Crystal	Space group	Method	Volume [Å³ per atom]	measured
Zn₄CdO₅	I4̄m2, tetragonal	HSE06	12.7	-
SnGa₈Be₁₅Cu₈Te₃₂	P4̄, tetragonal	HSEsol	24.8	-
Sr2Sb2S5	Pca21	r2SCAN+rVV10	26.8	-
InS	Pnnm, orthorhombic	r2SCAN	24.9	volume 23.29 Å³/atom (diffraction)
AgCuZrTe3	C2/m	r2SCAN+rVV10	26.6	-
Zr₂PSe₂	P6₃mc, hexagonal	r2SCAN+D4	22.8	-
In₄SeS₅	Pmmn, orthorhombic	r2SCAN+rVV10	24.3	-
Sn₃Ce₅	I4/mcm, tetragonal	r2SCAN+rVV10	30.6	volume 30.59 Å³/atom (diffraction)
Sn₄TlS₈	C2/m, monoclinic	r2SCAN+rVV10	27.9	-
rhombohedral AlBiO₃	-	r2SCAN	11.1	-
W10O29	P2/m	r2SCAN+U+rVV10	13.8	volume 13.67 Å³/atom (diffraction)
Ca2Pd9As3	C2/c	revTPSS	16.4	-
Ti₄MgN₂	Cmcm, orthorhombic	r2SCAN	13.0	-
PbTi₂C MAX phase	-	r2SCAN+rVV10	15.4	-
RhCeAsN	P4/nmm, tetragonal	r2SCAN	17.2	-
Bi₂Mn₂Ba₂O	P6₃/mmc, hexagonal	r2SCAN	28.9	volume 28.68 Å³/atom (diffraction)
GdHg3	P63/mmc	r2SCAN	23.9	-
VCa₂O₄	Pbam, orthorhombic	r2SCAN+U	11.9	-
MoNb	Pm3̄m, cubic	r2SCAN	16.7	-
IrGa15Bi8P8	C2	r2SCAN+rVV10	24.8	-
Ba8Sr2Au3IrO16	Pmm2	r2SCAN	17.1	-
Ba2Ag2Se3	R-3m	r2SCAN+rVV10	29.0	-
Co₃Fe₃Si₂	R3m, rhombohedral	r2SCAN	10.8	-
Al3BC3	P63/mmc	r2SCAN	11.4	-